crystal & space group & case & functional & remark & calculated energy band gap [eV] & measured \\
\hline
ThCr2Si2-type As2BaPd2 & - & at 3 GPa & HSEsol & - & 0.00 & As2BaPd2 (I4/mmm) at ambient pressure: band gap = 0 eV (a metal, no gap) \\
Al3Ga2In2P7 & R3m & - & TASK & - & 1.93 & - \\
Bi3In2Sb & P-6m2 & -4.5% uniaxial strain along [0001] & DFT (r2SCAN) & - & 0.00 & - \\
Ni3P2 & P-4m2 & +2% uniaxial strain along [100] & hybrid DFT (HSE06) & - & 0.00 & - \\
HgLi2Se3SiTe & Cm & - & hybrid DFT (HSE06) & - & 1.83 & - \\
C6F8O4 & P-1 & at 1.5 GPa & r2SCAN+D3(BJ) & - & 3.28 & - \\
LiLuS2 & R-3m & -1.5% biaxial strain in the (0001) plane & SCAN & - & 2.31 & - \\
GaInO3 & P2/m & - & SCAN0 & - & 3.29 & GaInO3 (β-Ga2O3 type, C2/m): band gap = 3.3 eV (approximate) \\
C16H10O4S10 & P-1 & at 1 GPa & DFT (LDA) & - & 0.47 & - \\
Fe2HfPd9 & P4/mmm & +2% biaxial strain in the (110) plane, other dimensions held & hybrid DFT (HSE06) & - & 0.00 & - \\
Al2NbNi2Pt3 & P3m1 & - & hybrid DFT (HSE06) & - & 0.00 & - \\
GaMnNiPd & I-4m2 & +2% biaxial strain in the (001) plane, other dimensions held & DFT (PBEsol) & - & 0.00 & - \\
MnPtSi2 & P2_1 & spins ferromagnetic & BEEF-vdW & - & 0.00 & - \\
Nb6Ta5W & Immm & - & HSEsol & - & 0.00 & - \\
ordered Mg0.5Cd0.5TlF3 & P4/mmm & at 3 GPa & RS-DDH & doubtful: the step to a band edge, which was taken from another method's bands, may not hold here & 5.86 & - \\
double perovskite strontium aluminum tantalate & Fm-3m & -1% uniaxial strain along [110] & hybrid DFT (HSE06) & - & 4.74 & - \\
AgCdCO3H & P-6m2 & - & DFT (r2SCAN) & - & 2.25 & - \\
Pd2SbY & P6_3/mmc & - & DFT (PBEsol) & - & 0.00 & - \\
Ag2As2SeS5 & Cm & at 3 GPa & hybrid DFT (HSE06) & - & 0.00 & - \\
C4H8N2O3 & P2_1 & at 3 GPa & GW (G0W0@r2SCAN) & - & 7.36 & C4H8N2O3 (P21) at ambient pressure: optical gap = 4.95 eV (powder, 300 K, optical absorption onset) \\
germanium diselenide & Fdd2 & +2.4% biaxial strain in the (100) plane, other dimensions held & hybrid DFT (HSE06) & - & 2.56 & unstrained GeSe2 (amorphous): optical gap = 2.1 eV (298 K) \\
AgCl6Cs2Ir & Fm-3m & - & SCAN & - & 1.11 & - \\
vanadium pentoxide & P-1 & - & rev-vdW-DF2 & - & 2.02 & V2O5 (Pmmn): band gap = 2.06 eV (powder, diffuse reflectance) \\
xenon & Fm-3m & - & r2SCAN+D4+SOC & - & 6.51 & Xe (solid): band gap = 9.3 eV (solid, at zero pressure) \\
MoSe3Te3W2 & P3m1 & at 3 GPa & hybrid DFT (HSE06) & - & 0.00 & - \\
Al4NiTi & F222 & - & HSE12 & - & 0.00 & - \\
magnesium silicon nitride & Cm & on the lattice of MgGeN2 & GW (G0W0@HSE06) & - & 4.17 & unstrained MgSiN2 (wurtzite-type superstructure, orthorhombic, Pna21): band gap = 5.6 eV (powder, X-ray absorption and emission spectroscopy) \\
HgVF6 & R-3 & - & GAM & - & 0.00 & - \\
BeMgSe4Zn2 & Aem2 & - & PBE0 & - & 3.75 & - \\
CdHg5SSe5 & P3m1 & - & CAM-B3LYP & - & 2.42 & - \\
As3CsMgZn3 & Pmm2 & on the lattice of CsCdZn3As3 & DFT (PBEsol) & doubtful: the gap is so narrow that the bands may be crossed or inverted & 0.11 & - \\
Al2Rh & Fm-3m & - & HSEsol & - & 0.00 & - \\